GaAl4P4As (#8); MACE-MPA-0 (machine-learned potential); atomic volume 21 Å³/atom
zinc blende aluminium arsenide; revPBE+D3(BJ); atomic volume 22 Å³/atom; vs observed: volume 22.67 Å³/atom (diffraction)
PtAg3 (Pm-3m); EAM (force field); atomic volume 16 Å³/atom
pyrite-type palladium diarsenide; DFT (r2SCAN); atomic volume 18 Å³/atom; vs observed: volume 17.87 Å³/atom (diffraction)
Ti4CN (#65); PET-MAD-S 1.6 (machine-learned potential); atomic volume 13 Å³/atom
VOF (vanadium(III) oxyfluoride) (#59); SevenNet-l3i5+D3(BJ) (machine-learned potential); atomic volume 12 Å³/atom
ilmenite-type cadmium titanium oxide; SevenNet-0 (machine-learned potential); atomic volume 12 Å³/atom; vs observed: volume 11.85 Å³/atom (diffraction)
YTh3 (#221); DFT (r2SCAN); atomic volume 32 Å³/atom
RuO2 (P42/mnm); SevenNet-l3i5 (machine-learned potential); atomic volume 11 Å³/atom; vs observed: volume 10.46 Å³/atom (diffraction)
Ta2VC3 (#71); PET-OMAD-S (machine-learned potential); atomic volume 10 Å³/atom
InAg3 (#139); DFT (PBE); atomic volume 19 Å³/atom; vs observed: InAg3 (Pm-3m): volume 17.79 Å³/atom (diffraction)
GaAlAsSb (P3m1); PET-OMat-S (machine-learned potential); atomic volume 27 Å³/atom
L10 NiCu (P4/mmm); PET-OMat-S (machine-learned potential); atomic volume 11 Å³/atom
BiSbTe3 (#160); SevenNet-0+D3(BJ) (machine-learned potential); atomic volume 32 Å³/atom
Ba2ZrRuO6 (#123); DFT (PBEsol); atomic volume 14 Å³/atom
MoWFe2Ga4Ge4 (#121); DFT-LDA; atomic volume 15 Å³/atom
1T-nickel ditelluride; DFT (PBEsol); atomic volume 22 Å³/atom; vs observed: volume 22.94 Å³/atom (diffraction)
tetragonal strontium disilicide; DFT (r2SCAN); atomic volume 23 Å³/atom; vs observed: volume 22.63 Å³/atom (diffraction)
MgBi (#187); DFT (PBEsol); atomic volume 27 Å³/atom
CaZn3Cu2 (#65); DFT (PBEsol); atomic volume 16 Å³/atom
NaNbN2 (#166); MACE-MPA-0 (machine-learned potential); atomic volume 12 Å³/atom
alpha-magnesium metal; DFT (r2SCAN); atomic volume 23 Å³/atom; vs observed: volume 23.79 Å³/atom (diffraction)
In2GaAl2P5 (#8); PET-OMat-S (machine-learned potential); atomic volume 23 Å³/atom
SrHCl (P4/nmm); DFT (PBE); atomic volume 20 Å³/atom; vs observed: volume 19.55 Å³/atom (diffraction)
ordered In0.5Al0.5N (#156); SevenNet-l3i5 (machine-learned potential); atomic volume 13 Å³/atom
fluorite-type CoSi2 (Fm-3m); DFT (PBE); atomic volume 13 Å³/atom; vs observed: volume 12.87 Å³/atom (diffraction)
CuSn4 (Ccce); DFT (r2SCAN); atomic volume 24 Å³/atom
CsK4 (C2/m); DFT-LDA; atomic volume 70 Å³/atom
ScAl2Ru3 (#164); PET-MAD-S 1.6 (machine-learned potential); atomic volume 14 Å³/atom
Si3CGe2 (#119); SevenNet-0 (machine-learned potential) (remark: doubtful: it relaxed to a cell whose proportions differ from the given one's by over 8%); atomic volume 17 Å³/atom
Li8Au4Ga2AsP (#6); DFT (PBEsol); atomic volume 14 Å³/atom
FeB-type titanium monoboride; DFT (PBEsol); atomic volume 10 Å³/atom; vs observed: volume 10.67 Å³/atom (diffraction)